Calculated properties

When orthorhombic K2NiAs2 (Immm, #71) is calculated with DFT-PBE, the V/N is 27.5 Å^3/atom. In the lab, K2NiAs2 (Cmcm) shows a volume of 26.32 Å³/atom (diffraction).
When Li3B2 (P-6m2) is calculated with DFT (r2SCAN), the theoretical bandgap energy is 0.00 eV.
We ran PBE force theorem, Monte Carlo on cubic Mn2RhPt (Fm-3m, #225) (transition: Curie) and found that its magnetic ordering temperature TC (force theorem) is 243 K.
We ran r2SCAN+D4 on trigonal ZrTeSe (P3m1, #156) and found that its V/N is 28.9 Å^3/atom.
We ran DFT (r2SCAN) on Hf2Ni3Si8 (Amm2) and found that its ρ is 6.82 g/cc, its energy relative to competing phases is 120 meV/atom, its cohesive energy is 5.33 eV/atom and its DOS at the Fermi level is 0.39 per eV per atom.
When monoclinic Rb2CoS3 (C2/m, #12) (compare: mixture) is calculated with RPBE against the same mixture, the E_RPBE(compound) − E_RPBE(competing-phase mixture) is 6 meV/atom.
We ran r2SCAN+U on triclinic Mg2NiCo2O5 (P-1, #2) and found that its V/N is 9.4 Å^3/atom.
We ran DFT (r2SCAN) on tetragonal Rb2PdI4 (I4/mmm, #139) and found that its magnetization M is 0.00 μB/atom.
When cubic iron orthogermanate (Fd-3m, #227) is calculated with r2SCAN+rVV10, the DOS at the Fermi level is 0.505 per eV per atom.
When hexagonal potassium tetrafluoroferrate(III) (P-6m2, #187) is calculated with DFT (r2SCAN), the magnetisation μ_0M computed with the r²SCAN functional is 0.00 T.
We ran r2SCAN+rVV10 on CsPbAs (P63mc) and found that its compression modulus is 25 GPa.
We ran r2SCAN+U on RbCoO2 (Ama2) and found that its ΔHf is -1.37 eV/atom.
When hexagonal La3TiAu2Bi3 (P63/mcm, #193) is calculated with r2SCAN+rVV10, the largest local moment is 1.01 μB, the volume magnetization μ0M is 0.00 T, the magnitude of the spin polarisation P at the Fermi energy is 0.0 % and the FM stabilisation energy against the most favourable competing order is -72 meV per magnetic atom.
We ran r2SCAN+U on monoclinic LiCuNiF5 (C2/c, #15) and found that its V/N is 12.8 Å^3/atom.
We ran DFT (r2SCAN) on Heusler Co2ZnGe and found that its V/N is 11.5 Å^3/atom.
When tetragonal lanthanum vanadate is calculated with DFT (r2SCAN), the ΔHf is -3.29 eV/atom.